First-principles data

| Compound | Symmetry | Functional | Remark | Result | experiment |
|---|---|---|---|---|---|
| CuNb₁₀Ti | P3m1 | DFT (r2SCAN) | the magnetic order is undecided | maximum on-site magnetic moment 0.21 μB; net magnetization 0.03 T; Fermi-level spin polarization magnitude 4 %; energy of the lowest non-ferromagnetic order relative to the ferromagnetic state -1 meV per magnetic atom | - |
| TaNbTe4 | P2/m | r2SCAN+rVV10 | the magnetic order is undecided | maximum on-site magnetic moment 0.22 μB; net magnetization 0.03 T; Fermi-level spin polarization magnitude 2 %; energy of the lowest non-ferromagnetic order relative to the ferromagnetic state 2 meV per magnetic atom | - |
| CsMnAs | P4/nmm | r2SCAN+rVV10 | - | maximum on-site magnetic moment 4.09 μB; net magnetization 0.00 T; energy of the lowest non-ferromagnetic order relative to the ferromagnetic state -340 meV per magnetic atom | ordered moment = 4.07 μB (powder, for Mn, 10 K, neutron diffraction) |
| In₂NiZr₅ | I4/mcm | r2SCAN+rVV10 | the magnetic order is undecided | maximum on-site magnetic moment 0.32 μB; net magnetization 0.00 T; Fermi-level spin polarization magnitude 0.0 %; energy of the lowest non-ferromagnetic order relative to the ferromagnetic state -2 meV per magnetic atom | - |
| SiYZr | P4/nmm | DFT (r2SCAN) | - | maximum on-site magnetic moment 0.08 μB; net magnetization 0.00 T; Fermi-level spin polarization magnitude 14 % | - |
| BCrO₃ | R3̄c | r2SCAN+U+rVV10 | - | maximum on-site magnetic moment 2.46 μB; net magnetization 0.00 T; energy of the lowest non-ferromagnetic order relative to the ferromagnetic state -1 meV per magnetic atom | - |
| H₆Ni₅O₈ | Im3̄m | DFT (r2SCAN) | - | maximum on-site magnetic moment 1.58 μB; net magnetization 0.00 T; energy of the lowest non-ferromagnetic order relative to the ferromagnetic state -121 meV per magnetic atom | - |
| ScHf2Si2 | P4/mbm | DFT (r2SCAN) | - | maximum on-site magnetic moment 0.16 μB; net magnetization 0.09 T; Fermi-level spin polarization magnitude 1 %; energy of the lowest non-ferromagnetic order relative to the ferromagnetic state 4 meV per magnetic atom | - |
| CCdSc₃ | Pm3̄m | DFT (r2SCAN) | - | maximum on-site magnetic moment 0.11 μB; net magnetization 0.10 T; Fermi-level spin polarization magnitude 50 %; energy of the lowest non-ferromagnetic order relative to the ferromagnetic state 10 meV per magnetic atom | - |
| Sc2OCl2 | R-3m | r2SCAN+rVV10 | the magnetic order is undecided | maximum on-site magnetic moment 0.39 μB; net magnetization 0.11 T; Fermi-level spin polarization magnitude 66 %; energy of the lowest non-ferromagnetic order relative to the ferromagnetic state 0.0 meV per magnetic atom | - |
| NaMo2S4 | Pnnm | DFT (r2SCAN) | the magnetic order is undecided | maximum on-site magnetic moment 0.25 μB; net magnetization 0.00 T; Fermi-level spin polarization magnitude 0.0 %; energy of the lowest non-ferromagnetic order relative to the ferromagnetic state -2 meV per magnetic atom | - |
| rhombohedral LaFeO3 | R-3c | r2SCAN+U | - | maximum on-site magnetic moment 3.92 μB; net magnetization 0.00 T; energy of the lowest non-ferromagnetic order relative to the ferromagnetic state -252 meV per magnetic atom | LaFeO3 (Pnma): ordered moment = 3.77 μB (powder, for Fe, time-of-flight neutron diffraction); LaFeO3 (orthoferrite (perovskite), Pnma): saturation magnetisation = 0.00829 T (298 K, weak net moment of canted antiferromagnet) |